Computed values

Q: What does r²SCAN give for cubic CuAl2S4 (space group Fd-3m, #227)?
A: The least Grüneisen parameter of a zone-centre line above 50 cm⁻¹ is 0.05, the highest zone-centre line's Grüneisen parameter is 1.75, the highest zone-centre line's slope with pressure is 7.74 cm⁻¹ per GPa, the highest vibration at Γ, without the longitudinal shift is 414 cm⁻¹, the highest Raman-active line's slope with pressure is 5.58 cm⁻¹ per GPa and the bulk modulus under hydrostatic pressure is 94 GPa.

Q: What does r²SCAN give for chalcopyrite copper aluminum sulfide (space group I-42d, #122)?
A: The least Grüneisen parameter of a zone-centre line above 50 cm⁻¹ is -0.05, the highest zone-centre line's Grüneisen parameter is 1.40, the highest zone-centre line's slope with pressure is 7.03 cm⁻¹ per GPa, the highest vibration at Γ, without the longitudinal shift is 442 cm⁻¹, the highest Raman-active line's slope with pressure is 7.03 cm⁻¹ per GPa and the bulk modulus under hydrostatic pressure is 88 GPa.
Measurements on it find a highest zone-centre phonon of 446 cm⁻¹ (single crystal, 300 K, Raman scattering).

Q: What does r2SCAN+rVV10 give for tetragonal GaGe2As (space group I-42d, #122)?
A: The least Grüneisen parameter of a zone-centre line above 50 cm⁻¹ is -1.45, the highest zone-centre line's Grüneisen parameter is 1.10, the highest Raman-active line's slope with pressure is 4.67 cm⁻¹ per GPa, the highest zone-centre line's slope with pressure is 4.67 cm⁻¹ per GPa, the highest vibration at Γ, without the longitudinal shift is 290 cm⁻¹ and the bulk modulus under hydrostatic pressure is 68 GPa.

Q: What does r²SCAN give for tetragonal Y2Ni4GaSi3 (space group P-4m2, #115)?
A: The least Grüneisen parameter of a zone-centre line above 50 cm⁻¹ is 1.39, the highest zone-centre line's Grüneisen parameter is 2.08, the highest zone-centre line's slope with pressure is 5.17 cm⁻¹ per GPa, the highest vibration at Γ, without the longitudinal shift is 360 cm⁻¹, the highest Raman-active line's slope with pressure is 5.17 cm⁻¹ per GPa and the bulk modulus under hydrostatic pressure is 145 GPa.

Q: What does r2SCAN+rVV10 give for monoclinic Ag2HgSnTeS3 (space group Cm, #8)?
A: The least Grüneisen parameter of a zone-centre line above 50 cm⁻¹ is -0.08, the highest zone-centre line's Grüneisen parameter is 1.36, the highest Raman-active line's slope with pressure is 10.13 cm⁻¹ per GPa, the highest zone-centre line's slope with pressure is 10.13 cm⁻¹ per GPa, the highest vibration at Γ, without the longitudinal shift is 339 cm⁻¹ and the bulk modulus under hydrostatic pressure is 45 GPa.

Task: estimate the r²SCAN result for tetragonal MgBeSi2P4 (space group I-4, #82).
Answer: least Grüneisen parameter of a zone-centre line above 50 cm⁻¹ -1.24, highest zone-centre line's Grüneisen parameter 1.37, highest zone-centre line's slope with pressure 8.02 cm⁻¹ per GPa, highest vibration at Γ, without the longitudinal shift 518 cm⁻¹, highest Raman-active line's slope with pressure 8.02 cm⁻¹ per GPa and bulk modulus under hydrostatic pressure 89 GPa

Task: estimate the r²SCAN result for Cu3TaTe4 (space group P-43m).
Answer: least Grüneisen parameter of a zone-centre line above 50 cm⁻¹ -0.19, highest zone-centre line's Grüneisen parameter 0.32, highest zone-centre line's slope with pressure 2.09 cm⁻¹ per GPa, highest vibration at Γ, without the longitudinal shift 225 cm⁻¹, slope with pressure of the highest Raman-active line 2.09 cm⁻¹ per GPa and bulk modulus under hydrostatic pressure 34 GPa

Q: What does r²SCAN give for orthorhombic Ru5Si3 (space group Pbam, #55)?
A: The least Grüneisen parameter of a zone-centre line above 50 cm⁻¹ is -0.62, the highest zone-centre line's Grüneisen parameter is 1.54, the highest zone-centre line's slope with pressure is 2.48 cm⁻¹ per GPa, the highest vibration at Γ, without the longitudinal shift is 421 cm⁻¹, the highest Raman-active line's slope with pressure is 1.96 cm⁻¹ per GPa and the bulk modulus under hydrostatic pressure is 261 GPa.

Task: estimate the r2SCAN+rVV10 result for Al2GeTe (space group I-42d).
Answer: least Grüneisen parameter of a zone-centre line above 50 cm⁻¹ -1.55, highest zone-centre line's Grüneisen parameter 1.13, highest Raman-active line's slope with pressure 7.69 cm⁻¹ per GPa, highest zone-centre line's slope with pressure 7.69 cm⁻¹ per GPa, highest vibration at Γ, without the longitudinal shift 390 cm⁻¹ and bulk modulus under hydrostatic pressure 57 GPa

Task: estimate the r²SCAN result for tetragonal ThRu2Si2 (space group I4/mmm, #139).
Answer: least Grüneisen parameter of a zone-centre line above 50 cm⁻¹ 0.90, highest zone-centre line's Grüneisen parameter 1.24, highest zone-centre line's slope with pressure 2.77 cm⁻¹ per GPa, highest vibration at Γ, without the longitudinal shift 386 cm⁻¹, highest Raman-active line's slope with pressure 2.77 cm⁻¹ per GPa and bulk modulus under hydrostatic pressure 172 GPa

Task: estimate the r²SCAN result for trigonal Co2AlSi2 (space group P-3m1, #164).
Answer: least Grüneisen parameter of a zone-centre line above 50 cm⁻¹ 1.32, highest zone-centre line's Grüneisen parameter 1.60, highest zone-centre line's slope with pressure 3.65 cm⁻¹ per GPa, highest vibration at Γ, without the longitudinal shift 440 cm⁻¹, highest Raman-active line's slope with pressure 3.65 cm⁻¹ per GPa and bulk modulus under hydrostatic pressure 193 GPa

Q: What does r²SCAN give for orthorhombic TmRhGe (space group Pnma, #62)?
A: The least Grüneisen parameter of a zone-centre line above 50 cm⁻¹ is 1.00, the highest zone-centre line's Grüneisen parameter is 1.81, the highest zone-centre line's slope with pressure is 3.14 cm⁻¹ per GPa, the highest vibration at Γ, without the longitudinal shift is 235 cm⁻¹, the highest Raman-active line's slope with pressure is 3.14 cm⁻¹ per GPa and the bulk modulus under hydrostatic pressure is 135 GPa.